Computed values

scheelite-type CaMoO4 (I41/a), (001) surface by r2SCAN => E_ads(H) on an anion 0.63 eV
La3Pt2Si3 (Cmcm) by r2SCAN => net spin moment 0.00 μB/atom
olivine-type cadmium orthogermanate (Pnma) by r2SCAN => shear modulus of elasticity 38 GPa, Young's modulus (Y) 104 GPa
Mn1 Pd1 Sb6 (C2/m) by r2SCAN => B0 51 GPa
Ba2TiO4 (P21/c) by r2SCAN => volume 17.8 Å³ per atom; vs observed: volume 17.65 Å³/atom (diffraction)
Ag1 Rh1 S2 (P21/m) by r2SCANh => calculated Eg^dir 1.89 eV, calculated band gap including spin-orbit coupling 1.56 eV, crystallographic density Dx 5.93 g/cm³, decomposition energy (negative if stable) -37 meV per atom
(010) Fe4 Pd1 surface (Fmmm) by r2SCAN => surface formation energy 2.00 J m⁻²
Al3 Ir1 (P63/mmc) by r2SCAN => volume 15.3 Å³ per atom